Calculated properties

EAM (force field) gives Na (#12) (remark: doubtful: it relaxed to a cell whose proportions differ from the given one's by over 8%) a volume of 41 Å³/atom. In the lab, Na (Im-3m) shows a volume of 37.71 Å³/atom (5 K, diffraction).
DFT-PBEsol gives Al2GaN4Sc (#99) a volume of 9 Å³/atom.
PET-OMat-S (machine-learned potential) predicts that antiperovskite InLa3N has a volume of 27 Å³/atom. Experimentally, it has a volume of 26.96 Å³/atom (diffraction).
DFT-PBEsol gives V3W (#225) a volume of 14 Å³/atom.
PET-MAD-S 1.6 (machine-learned potential) gives CNNb2Si2 (#99) a volume of 12 Å³/atom.
PET-MAD-S 1.6 (machine-learned potential) gives CN2Nb2Zr (#139) a volume of 11 Å³/atom.
DFT-PBE gives α-GaN a volume of 12 Å³/atom. Measurements on it find a volume of 11.52 Å³/atom (diffraction).
DFT (r2SCAN) gives antifluorite K2Te (+1% biaxial strain in the (001) plane) a volume of 46 Å³/atom. In experiments on unstrained K2Te (Fm-3m), the volume is 45.15 Å³/atom (diffraction).
DFT-PBE gives zinc-blende AsGa a volume of 24 Å³/atom. Experiment gives AsGa (F-43m) a volume of 22.59 Å³/atom (diffraction).
optB88-vdW predicts that B2 LuZn has a volume of 20 Å³/atom. In the lab, LuZn (Pm-3m) shows a volume of 21.27 Å³/atom (diffraction).
optB88-vdW predicts that AlGa2N3 (#119) has a volume of 11 Å³/atom.
DFT-PBEsol gives zinc-blende CdSe (F-43m) a volume of 28 Å³/atom. As measured, CdSe (P63mc) has a volume of 28.05 Å³/atom (diffraction).
PET-OMat-S (machine-learned potential) predicts that BCo (#221) has a volume of 8 Å³/atom. As measured, BCo (Pnma) has a volume of 7.86 Å³/atom (diffraction).
DFT (r2SCAN) gives BeSTe4 (#82) a volume of 29 Å³/atom.
PBE+D3(BJ) gives 3C-CSi (+1% uniaxial strain along [110]) a volume of 10 Å³/atom. In the lab, unstrained CSi (F-43m) shows a volume of 10.35 Å³/atom (diffraction).
LAK gives AlGaSb2 (#166) a volume of 25 Å³/atom.